Simulation summary

K3Fe2Cl7 (I4/mmm) / LDA / magnetic moment per atom: 0.7 μ_B/atom
B1 InN, keeping the ZrN lattice / GGA-PBE (remark: without LO-TO splitting) / top zone-centre optical mode: 317 1/cm; vs experiment: InN (F-43m): highest zone-centre phonon 457 cm⁻¹ (film, Raman scattering)
Ba$_{2}$LaNbO$_{6}$ (C2/m, monoclinic), -1.6% (010) biaxial strain / HSE03 / calculated bandgap: 4.3 eV
RuIrCo2 (C2/m), +1.6% uniaxial strain along [010], other dimensions held / LDA / calculated bandgap: 0.0 eV
EuZn$_{2}$Ge$_{2}$ (P4/nmm, tetragonal), sheared by +4.5% between the [110] and [001] axes / GGA-PBE / largest single-site spin moment (m$_{max}$): 6.556 μB / strain energy per atom: 4.278 meV per atom / shear stress τ: 1.537 GPa
MnFe$_{5}$Se$_{6}$ (P$\bar{3}$m1, trigonal) / MACE-MPA-0 (machine-learned potential) / elastic modulus C$_{44}$: 40.84 GPa
MoSSe (P$\bar{6}$m2, hexagonal), +2% (0001) biaxial strain / PBE+D3(BJ) / strain component in the direction normal to (0001): -0.711 %
Sn$_{2}$GeSiO$_{8}$ (Cmm2, orthorhombic), -3.6% (010) biaxial strain / GGA-PBE / directional harmonic mean hole mass ⟨1/m$_{h}$*⟩⁻¹: 1.618 m_0
Ti3Hg (Pm-3m) / revPBE (remark: doubtful) / average electron speed at the Fermi level: 2.165 10⁵ m/s
SnSb (P4/mmm, tetragonal), uniaxial ε_[110] = +1.5%, ε$_{⊥}$ = 0 / WC (remark: without LO-TO splitting) / top zone-centre optical mode: 122 1/cm
CaTiO2S (P4/mmm) / GGA-PBE (remark: doubtful) / average high-frequency dielectric constant: 8.367 / directionally averaged long-wavelength refractive index: 2.893
PbWO$_{5}$ (Pm, monoclinic) / r²SCAN / calculated minimum direct band gap: 1.860 eV
Hf$_{3}$ZrO$_{8}$ (C2/m, monoclinic), -1% (001) biaxial strain / r2SCANh / calculated minimum direct band gap: 5.357 eV
Eu$_{2}$STe (P4/mmm, tetragonal) / MACE-MPA-0 (machine-learned potential) (remark: without LO-TO splitting) / top zone-centre optical mode: 154 1/cm
Pt$_{2}$Au$_{2}$CdGe (P$\bar{6}$m2, hexagonal), at 1.5 GPa / GGA-PBE / atomic volume: 17 Å3/atom
Hf$_{2}$SnSiO$_{8}$ (I$\bar{4}$m2, tetragonal), -1.5% (110) biaxial strain / GGA-PBE / calculated minimum direct band gap: 3.780 eV
Sc$_{2}$Ti$_{2}$Se$_{7}$ (C2/m, monoclinic) / MACE-MPA-0 (machine-learned potential) / G$_{VRH}$: 14.63 GPa / VRH Young's modulus: 37.86 GPa / polycrystalline Poisson's ratio ν (Hill average): 0.294 / longitudinal sound speed in the polycrystalline material: 3.570 km/s / speed of sound (shear waves, polycrystal): 1.928 km/s / θ$_{D}$^el: 210.2 K
SrNb$_{2}$O$_{6}$ (P4/mmm, tetragonal), +2.25% (001) biaxial strain / GGA-PBEsol / lowest Γ-point phonon frequency excluding acoustic modes (imaginary reported as negative): -230.6 1/cm / average high-frequency dielectric constant: 6.238 / directionally averaged long-wavelength refractive index: 2.498 / birefringence (n$_{e}$ − n$_{o}$): -0.023
Cd$_{2}$ZnS$_{2}$Se (P3m1, trigonal), [11$\bar{2}$0] axis strained uniaxially by +1.2% / SevenNet-0 (machine-learned potential) / atomic volume: 25 Å3/atom
MnSnSe$_{3}$ (R3, rhombohedral), ferromagnetic configuration / GGA-PBEsol / magnetic moment per atom: 0.7 μ_B/atom
CdHgSeTe (P3m1), -1.5% uniaxial strain along [0001] / GGA-PBEsol / atomic volume: 31 Å3/atom
HfTaTi2O8 (P-4m2) / SevenNet-l3i5 (machine-learned potential) / atomic volume: 11 Å3/atom
SnBi$_{2}$Sb$_{2}$Te$_{7}$ (P$\bar{3}$m1, trigonal), at 1.5 GPa / PBE+D3(BJ) (remark: without LO-TO splitting) / top zone-centre optical mode: 169 1/cm
InGaAlN3 (P3m1) / SevenNet-l3i5 (machine-learned potential) / G$_{VRH}$: 74.17 GPa / VRH Young's modulus: 191.8 GPa / elastic modulus C$_{11}$: 274.9 GPa / elastic modulus C$_{12}$: 100.3 GPa / elastic modulus C$_{13}$: 79.95 GPa / elastic modulus C$_{33}$: 321.4 GPa